Simulation summary

TM gives CsCP (R3m) a volume of 40 Å³ per atom.
AFQMC predicts that rock-salt BaO (Fm-3m) (at 8 GPa) has a volume of 19 Å³ per atom.
CAM-B3LYP gives CdHg2Zn2Se5 (I-4m2) (-2% biaxial strain in the (001) plane) a volume of 26 Å³ per atom.
r²SCAN+D3(BJ)-ATM gives RbClF6 (R-3m) a volume of 15 Å³ per atom.
PBEsol predicts that Al6PAs5 (C222) (-1.5% biaxial strain in the (001) plane) has a volume of 22 Å³ per atom.
PBEsol gives L12 YPd3 (Pm-3m) a volume of 17 Å³ per atom. When it is measured, the volume is 16.89 Å³/atom (diffraction).
LDA predicts that In4Se5S (Cm) (-2.4% uniaxial strain along [010]) has a volume of 24 Å³ per atom.
TM gives ZrTiPd (Cmcm) a volume of 18 Å³ per atom.
r²SCAN+rVV10 predicts that HfW2O8 (hafnium tungstate) (P-3m1) (remark: doubtful: it relaxed to a cell whose proportions differ from the given one's by over 8%) has a volume of 15 Å³ per atom.
PET-OMat-S (machine-learned potential) gives LaRh2In2B (P4/mmm) a volume of 19 Å³ per atom.
r²SCAN gives ZrNi5 (Cmmm) a volume of 12 Å³ per atom.
r²SCAN+D3(BJ) gives LaFI2 (P63/mmc) a volume of 31 Å³ per atom.
r²SCAN predicts that Ba2SeH2 (I4/mmm) (-1% biaxial strain in the (100) plane) has a volume of 24 Å³ per atom.
r²SCAN gives ZrTiRh (P4/nmm) a volume of 17 Å³ per atom.
HSE06 predicts that CaCuRuGe2 (I-4m2) has a volume of 18 Å³ per atom.
mBEEF gives PdRu7Si4 (I-42m) a volume of 14 Å³ per atom.
PET-OMAD-S (machine-learned potential) gives Cu2Al2SeS3 (C2) (+1% uniaxial strain along [010]) a volume of 19 Å³ per atom.
PET-OMAD-S (machine-learned potential) gives Cu2HgSiSeTe3 (Cm) (-3.6% uniaxial strain along [100]) a volume of 26 Å³ per atom.
PBEsol predicts that Sr2CoRuFe2Si4 (C222) has a volume of 17 Å³ per atom.
MS-PBEl predicts that TiIrCoAl (F-43m) (at 4 GPa) has a volume of 13 Å³ per atom.
LDA predicts that ZrTiSb (P4/nmm) has a volume of 20 Å³ per atom.
LDA gives Ti4CN3 (Cmmm) a volume of 9 Å³ per atom.
r²SCAN predicts that Hg6BeS2Se5 (R3m) has a volume of 27 Å³ per atom.
PET-OMAD-S (machine-learned potential) predicts that In2Te (Cmcm) has a volume of 29 Å³ per atom.